{"formula": "Nb6W", "sg": "Fmmm", "case": "uniaxially strained by +2.4% along [100]", "xc": "DFT (PBE)", "average DOS within approximately ±0.2 eV of the Fermi level [states/eV per atom]": 1.130}
{"formula": "Sn4CuAu3", "sg": "P2/m", "xc": "PET-OMat-S (machine-learned potential)", "arithmetic mean of the Voigt and Reuss shear moduli [GPa]": 23.58, "VRH-averaged elastic modulus E [GPa]": 63.73, "Poisson's ratio (Hill)": 0.351, "longitudinal wave velocity of the polycrystalline aggregate [km/s]": 3.162, "transverse wave speed c_T in a polycrystalline solid [km/s]": 1.514, "Debye temperature from elastic constants [K]": 178.8}
{"formula": "CrFeNi2P2", "sg": "P-62m", "xc": "PET-OMat-S (machine-learned potential)", "cell volume per atom [A^3/atom]": 11}
{"formula": "GePb3C3Sn", "sg": "Pm", "case": "biaxially strained by -2% in the (100) plane", "xc": "RPBE", "average DOS within approximately ±0.2 eV of the Fermi level [states/eV per atom]": 0.175}
{"formula": "ZrSSe", "sg": "P3m1", "xc": "DFT (LDA)", "C33 [GPa]": 49.60, "C44 [GPa]": 13.44, "Poisson's ratio (Hill)": 0.216}
{"formula": "Cd4SSe2Te", "sg": "P3m1", "case": "biaxially strained by +0.5% in the (0001) plane", "xc": "PET-OMat-S (machine-learned potential)", "E(ε) − E(0) [meV atom⁻¹]": 0.399, "mean biaxial stress (tension positive) [GPa]": 0.391}
{"formula": "ScGeSbTe4", "sg": "R3m", "xc": "DFT (r2SCAN)", "remark": "doubtful", "average DOS within approximately ±0.2 eV of the Fermi level [states/eV per atom]": 0.050}
{"formula": "TiCa2GeO6", "sg": "P4/mmm", "xc": "DFT (PBE)", "calculated smallest valence-to-conduction band gap at the same k-point [eV]": 2.550}
{"formula": "TaNbP2", "sg": "P3m1", "xc": "SevenNet-0 (machine-learned potential)", "remark": "doubtful: it relaxed to a cell whose proportions differ from the given one's by over 8%", "ΔH_f [eV per atom]": -0.3}
{"formula": "Zr4SeTe7", "sg": "P3m1", "case": "in the Mo4SeTe7 lattice", "xc": "DFT (LDA)", "calculated electronic band gap [eV]": 0.0}
{"formula": "Bi2MnS4", "case": "sheet", "xc": "DFT (PBEsol)", "E_vac − E_CBM [eV]": 4.7}
{"formula": "GaCd2AgS4", "sg": "Pmn2_1", "xc": "PET-MAD-S 1.6 (machine-learned potential)", "cell volume per atom [A^3/atom]": 23, "experiment": "volume 23.30 Å³/atom (293 K, diffraction)"}
{"formula": "rock-salt ZrN", "sg": "Fm-3m", "case": "+1.5% uniaxial strain along [001], other dimensions held", "xc": "DFT (PBEsol)", "lowest ω_opt(Γ) (< 0 if imaginary) [cm^-1]": 460.1}
{"formula": "Ga3AlCu4O8", "sg": "P-3m1", "case": "biaxially strained by +1.2% in the (0001) plane", "xc": "DFT (PBE)", "cell volume per atom [A^3/atom]": 11}
{"formula": "Ta2LiRbO6", "sg": "Amm2", "case": "biaxially strained by -1% in the (001) plane", "xc": "DFT (PBE)", "electron effective mass m* [mₑ]": 0.51}
{"formula": "Nb2TaC3", "sg": "P-3m1", "case": "+3.6% [0001] uniaxial strain, lateral dimensions fixed", "xc": "DFT (PBE)", "average DOS within approximately ±0.2 eV of the Fermi level [states/eV per atom]": 0.356, "E(ε) − E(0) [meV atom⁻¹]": 23.29, "axial stress under uniaxial loading (tensile positive) [GPa]": 18.00}
{"formula": "Nb2Hf3Se8Te2", "sg": "P3m1", "xc": "PBE+D3(BJ)", "average DOS within approximately ±0.4 eV of the Fermi level [states/eV per atom]": 0.411}
{"formula": "2H-molybdenum disulphide", "case": "pressurized to 1 GPa", "xc": "GFN1-xTB (tight binding)", "remark": "doubtful: it relaxed to a cell whose proportions differ from the given one's by over 8%", "arithmetic mean of the Voigt and Reuss shear moduli [GPa]": 26.50, "VRH-averaged elastic modulus E [GPa]": 69.19, "C11 [GPa]": 154.6, "C12 [GPa]": 45.93, "C13 [GPa]": 14.93, "experiment": "MoS2 (P63/mmc) at ambient pressure: Young's modulus 200 GPa (bulk, approximate), C11 238 GPa, C13 23 GPa"}
{"formula": "NbSiC2", "sg": "Pm", "case": "biaxially strained by +3.6% in the (001) plane", "xc": "DFT (r2SCAN)", "remark": "doubtful: the average over energy may be far from the value at the Fermi level itself, and can even change the other way", "average DOS within approximately ±0.4 eV of the Fermi level [states/eV per atom]": 0.300}
{"formula": "TlW3O9", "sg": "P6mm", "case": "biaxially strained by -3.6% in the (10-10) plane", "xc": "DFT (PBE)", "remark": "doubtful", "E(ε) − E(0) [meV atom⁻¹]": 59.09}
{"formula": "rock-salt potassium bromide", "xc": "DFT (r2SCAN)", "cell volume per atom [A^3/atom]": 36, "experiment": "volume 35.94 Å³/atom (diffraction)"}
{"formula": "Ge6SiC5", "sg": "Cm", "case": "at 4 GPa", "xc": "SevenNet-0 (machine-learned potential)", "remark": "doubtful: it relaxed to a cell whose proportions differ from the given one's by over 8%", "cell volume per atom [A^3/atom]": 13}
{"formula": "CoPtCu", "sg": "P3m1", "case": "+0.8% biaxial strain in the (0001) plane", "xc": "DFT (PBEsol)", "lattice parameter a [Å]": 2.660, "cell length c [Å]": 6.253, "ρ_calc [g/cm³]": 13.76, "average nearest-neighbor distance ⟨d_NN⟩ [Å]": 2.529, "shortest Pt–neighbor distance in the first coordination shell [Å]": 2.605, "largest Pt–ligand distance in the first coordination shell [Å]": 2.673}
{"formula": "PtNi2Al3", "sg": "Fmm2", "xc": "DFT (r2SCAN)", "average DOS within approximately ±0.2 eV of the Fermi level [states/eV per atom]": 0.378}